Task: estimate the PET-OMat-S (machine-learned potential) result for monoclinic Sc5HfN6 (#12).
Answer: volume 11.5 Å³/atom

Q: What does PBEsol give for Ni7AgIn4 (Imm2)?
A: The formation energy is 0.00 eV/atom.

Q: What does SevenNet-0 (machine-learned potential) give for tetragonal IrPt (#141)?
A: The elastic constant C44 is 85.14 GPa, the Poisson's ratio (Hill average) is 0.410, the longitudinal speed of sound in a polycrystal is 4.061 km/s, the transverse speed of sound in a polycrystal is 1.584 km/s and the elastic Debye temperature is 215.8 K.

Q: What does r2SCAN give for orthorhombic Mg5Ag6Al (#71)?
A: The density of states within about 0.4 eV of the Fermi level is 0.253 states/eV per atom, the shear modulus (Hill average) is 34.29 GPa, the Young's modulus (Hill average) is 89.39 GPa, the Poisson's ratio (Hill average) is 0.304, the longitudinal speed of sound in a polycrystal is 4.411 km/s and the transverse speed of sound in a polycrystal is 2.342 km/s.

Q: What does PBEsol give for NbMoCu2Al4 (C2) (remark: doubtful: it relaxed to a cell whose proportions differ from the given one's by over 8%)?
A: The theoretical band gap is 0.00 eV.

Q: What does PBEsol give for HfO2 (Pa-3) (on the lattice of PtO2)?
A: The theoretical band gap is 4.00 eV.
In experiments on unstrained HfO2 (monoclinic, P21/c), the band gap is 5.7 eV.

Task: estimate the PBEsol result for orthorhombic SrHfO3 (#63) (under uniaxial strain of -2% in the [100] direction).
Answer: theoretical smallest direct gap 3.478 eV
In the lab, SrHfO3 (Pnma) shows a band gap of 6.1 eV (film, spectroscopic ellipsometry).

Q: What does r2SCAN+D3(BJ) give for SnZnSe2 (P3m1)?
A: The shear modulus (Hill average) is 14.67 GPa, the Young's modulus (Hill average) is 37.74 GPa, the elastic constant C11 is 79.04 GPa, the elastic constant C12 is 33.62 GPa and the elastic constant C13 is 13.18 GPa.

Task: estimate the PBEsol result for cubic UV2 (#227).
Answer: volume 15.5 Å³/atom

Q: What does r2SCAN give for monoclinic ordered Cd0.5Hg0.25Zn0.25S (#8)?
A: The formation energy is -0.68 eV/atom.

Task: estimate the PBEsol result for orthorhombic CaMgS2 (#59) (remark: without LO-TO splitting).
Answer: highest zone-center phonon frequency 428 cm-1

Task: estimate the r2SCAN result for trigonal InGa5P2Sb4 (#156).
Answer: theoretical band gap 0.00 eV

Q: What does HISS give for orthorhombic Ti3HfC3 (#63)?
A: The volume is 11.9 Å³/atom.

Q: What does PET-OMAD-S (machine-learned potential) give for Mg5PbSSe5 (R3)?
A: The volume is 27.1 Å³/atom.

Task: estimate the PET-OMat-S (machine-learned potential) result for TiCo4Ge6 (I-42m).
Answer: shear modulus (Hill average) 63.12 GPa, Young's modulus (Hill average) 164.2 GPa, elastic constant C11 241.6 GPa, elastic constant C12 76.61 GPa, elastic constant C13 83.72 GPa and elastic constant C33 268.8 GPa

Q: What does rMS-RPBEl give for triclinic InC4Se2F2 (#2) (remark: doubtful: it includes the strain energy of another functional's geometry)?
A: The formation energy is -0.18 eV/atom.

Task: estimate the r2SCAN result for monoclinic PbLaAlS4 (#11).
Answer: volume 24.5 Å³/atom

Q: What does MS1 give for monoclinic Cu2GeTe3 (#9)?
A: The density of states within about 0.4 eV of the Fermi level is 0.210 states/eV per atom.

Task: estimate the HSE06 result for trigonal RbKHgSb (#164).
Answer: theoretical band gap 0.00 eV

Q: What does PET-OMat-S (machine-learned potential) give for GeC2P4 (Pn-3m)?
A: The lowest optical phonon at the zone centre (negative if imaginary) is -217.4 cm⁻¹.

Q: What does HSE06 give for trigonal Ge4SiC (#156) (ε_biax = -3% in the (0001) plane, all other strains zero)?
A: The theoretical band gap is 0.00 eV.

Q: What does rev-vdW-DF2 give for tetragonal MgSn5O6 (#99)?
A: The hole mass (harmonic mean over directions) is 1.325 m_e.

Task: estimate the MACE-MPA-0 (machine-learned potential) result for monoclinic Hf4VCrN4 (#8) (remark: without LO-TO splitting).
Answer: highest zone-center phonon frequency 550 cm-1

Task: estimate the N12 result for cubic MgTiIrAl (#216).
Answer: bulk modulus 151 GPa